First-principles data

At the PET-OMat-S (machine-learned potential) level, antiperovskite Fe3GaN (remark: without LO-TO splitting) shows a highest-frequency Γ mode without LO–TO splitting of 582 cm-1.

At the SevenNet-l3i5 (machine-learned potential) level, orthorhombic perovskite barium titanate (ε_biax = -2.4% in the (100) plane) (remark: without LO-TO splitting) shows a highest-frequency Γ mode without LO–TO splitting of 522 cm-1. In the lab, unstrained BaTiO3 (Amm2) shows a highest zone-centre phonon of 532 cm⁻¹ (Raman scattering).

At the SevenNet-l3i5 (machine-learned potential) level, Ga6BSi2 [P-62m] (remark: without LO-TO splitting) shows a highest-frequency Γ mode without LO–TO splitting of 270 cm-1.

At the DFT (r2SCAN) level, H-phase Ti2AlC (remark: without LO-TO splitting) shows a highest-frequency Γ mode without LO–TO splitting of 650 cm-1.

At the PET-OMat-S (machine-learned potential) level, BaMg2P2 [P-3m1] (cell parameters taken from BaCd2P2) (remark: without LO-TO splitting) shows a highest-frequency Γ mode without LO–TO splitting of 294 cm-1.

According to PBE+D4, nantokite (copper(I) chloride) (uniaxial [001] strain of -1%) (remark: without LO-TO splitting) has a highest-frequency Γ mode without LO–TO splitting of 143 cm-1. Measurements on unstrained CuCl (F-43m) find a highest zone-centre phonon of 173 cm⁻¹ (single crystal, 80 K, Raman).

According to DFT-PBE, Na3BrI2 [P-3m1] (+1% biaxial strain in the (0001) plane) (remark: without LO-TO splitting) has a highest-frequency Γ mode without LO–TO splitting of 174 cm-1.

At the MACE-MPA-0 (machine-learned potential) level, Ba2SbNbO6 [P4/mmm] (remark: without LO-TO splitting) shows a highest-frequency Γ mode without LO–TO splitting of 578 cm-1.

At the MACE-MPA-0 (machine-learned potential) level, lanthanum hexaboride (LaB6) [Pm-3m] (P = 6 GPa) (remark: without LO-TO splitting) shows a highest-frequency Γ mode without LO–TO splitting of 1295 cm-1. Experimentally, LaB6 (Pm-3m) at ambient pressure has a highest zone-centre phonon of 1242 cm⁻¹ (A1g mode, Raman).

At the DFT-PBEsol level, ordered In0.5Ga0.5As [P3m1] (remark: without LO-TO splitting) shows a highest-frequency Γ mode without LO–TO splitting of 253 cm-1.

According to SevenNet-0 (machine-learned potential), Zn3S2Te [I-4m2] (ε_biax = -3% in the (001) plane) (remark: without LO-TO splitting) has a highest-frequency Γ mode without LO–TO splitting of 282 cm-1.

According to DFT (r2SCAN), LaRu3Si2 [P6/mmm] (remark: doubtful: it relaxed to a cell whose proportions differ from the given one's by over 8%; without LO-TO splitting) has a highest-frequency Γ mode without LO–TO splitting of 444 cm-1.